formula & space group & system & experiment & theory & result \\
\hline
Sb$_2$SeS$_2$ & - & ultrathin sheet, biaxial strain ε$_∥$ = +3% & - & LAK & CBM effective mass 0.27 m_e \\
H5PCl2 & Imm2 & - & - & r²SCAN+D3(BJ) & average volume per atom 18.1 Å³/atom \\
Hg$_2$ZnTe$_3$ & Cmc2$_1$, orthorhombic & - & - & DFT (r2SCAN) & average volume per atom 33.0 Å³/atom \\
Fe$_7$Mn & I4/mmm, tetragonal & - & - & DFT (r2SCAN) & net magnetic moment μ 2.06 μ_B/atom \\
Sr2TaZrO6 & R-3 & - & - & DFT (r2SCAN) & ΔH$_f$ -3.35 eV per atom \\
Ga$_5$In$_2$P$_5$Sb$_2$ & R3m, rhombohedral & pressure: 0.5 GPa & - & DFT (r2SCAN) & average volume per atom 24.0 Å³/atom \\
orthorhombic TiLaO$_3$ & Pnma, orthorhombic & uniaxial strain ∥ [001]: +1.6% & unstrained TiLaO3 (Pnma): band gap 0.2 eV (300 K, optical conductivity) & DFT-PBEsol & computed bandgap energy 0.00 eV \\
NbAlSr$_2$O$_6$ & Fm$\bar{3}$m, cubic & -1.5% equibiaxial strain in (001) & - & DFT-PBEsol & average volume per atom 11.5 Å³/atom \\